monoclinic AlCaTeI3 (P21/m) by r2SCAN+rVV10 => density 4.20 g cm⁻³, decomposition energy ΔEd (compound minus competing phases) 91 meV atom⁻¹, cohesive energy of the solid 3.29 eV atom⁻¹
rhombohedral Pb4BaCl10 (R-3m) by r2SCAN+rVV10 => computed minimum direct energy gap 4.18 eV
PrRu2P2 (I4/mmm) by LDA => formation energy from the elements -1.07 eV atom⁻¹
Sr2(PO4)I (P21/c) by r2SCAN => formation energy from the elements -2.96 eV atom⁻¹
Si: the Si(001) surface with 1 Hf, 1 N and 1 H added, and 1 Si removed, structure 02df02 by r2SCAN => energy difference ΔE with respect to the starting configuration -0.49 eV
tetragonal Al9HfTb2 (P4/mmm), hydrogen interstitial defect by r2SCAN (remark: 4f moments left out) => Eb of one added H atom -0.50 eV, relaxation volume of one H interstitial 4.3 Å³, Δμ_tot of the cell upon incorporation of a single H atom 0.00 μB
cubic ZnCu2Zr (Fm-3m) by PBE => formation energy from the elements -0.24 eV atom⁻¹
hexagonal KSiBO4 (P-6) by r2SCAN => stabilisation energy of the self-trapped hole relative to the delocalised hole 1.20 eV, position of the hole polaron level relative to the valence band edge 2.82 eV
orthorhombic ordered In0.25Al0.75N (Pmn21) by r2SCAN => volume 11.5 Å³/atom
tungstenite (WS2) (P63/mmc), (0001) surface plane by r2SCAN+rVV10 => VBM depth below vacuum 5.53 eV; vs observed: WS2 (R3m): ionisation energy = 5.74 eV (film, 1 layer)
Hg in 750 nm of Ga21In15N36, doped to 3.5e17 cm⁻³ by HSE06 multiphonon and radiative capture in SRH statistics => log₁₀ of the SRH-limited carrier lifetime -5.96 s
zavaritskite (BiOF) (P4/nmm) by optB86b-vdW => net spin moment 0.00 Bohr magnetons per atom
orthorhombic Tm2TeS2 (Immm) by HSE06 (remark: 4f levels left out) => computed band gap 2.44 eV
hexagonal Sc2O2S (P63/mmc) by DD-r2SCANH => computed band gap 3.59 eV
monoclinic AuYTe2 (C2/m) by r2SCAN+rVV10 => computed band gap 1.13 eV
monoclinic NbO2I (P21/m) by r2SCAN+D4 => net spin moment 0.00 Bohr magnetons per atom
monoclinic BaNa4O3 (C2/m) by r2SCAN => formation energy from the elements -1.66 eV atom⁻¹
Pd(100)|MgO|NiO|NiO at +2% strain by r2SCAN => workfunction 3.87 eV, ordering energy ΔE 130 meV, film stress–thickness product -7.89 N/m, W_sep 1.05 J m⁻²
trigonal ZrSrTeO6 (10-11) surface (P312) by r2SCAN+rVV10 (remark: may be polar) => γ_surf 1.12 J m⁻²
tetragonal Bi2CeO4S (P4/mmm) by r2SCAN+U => computed minimum direct energy gap 0.91 eV
tetragonal MgCs3Cl5 (I4/mcm) by r2SCAN+rVV10 => formation energy from the elements -2.33 eV atom⁻¹
trigonal Al2EuGe2 (P-3m1) by a learned potential, on slabs that it relaxed and DFT didn't => Wulff-averaged surface energy from slabs optimized by a machine learning interatomic potential without DFT relaxation 0.77 J m⁻², area fraction of the dominant facet family in the Wulff shape (MLIP-relaxed slabs, no DFT relaxation) 83 %, flatness of the Wulff construction from slabs optimized with a machine-learned interatomic potential and not with DFT 1, equilibrium crystal shape (ECS) elongation from MLFF-relaxed slabs without DFT relaxation 1.13, sphericity Ψ of the Wulff construction from slabs optimized with a machine-learned interatomic potential and not with DFT 0.86
tetragonal Al3Re2Li (P4/mmm) by r2SCAN+rVV10 => density 8.92 g cm⁻³, cohesive energy of the solid 4.88 eV atom⁻¹, DOS at the Fermi level 0.652 per eV per atom
Sr3O(CO4) (Pnma) by r2SCAN => net spin moment 0.00 Bohr magnetons per atom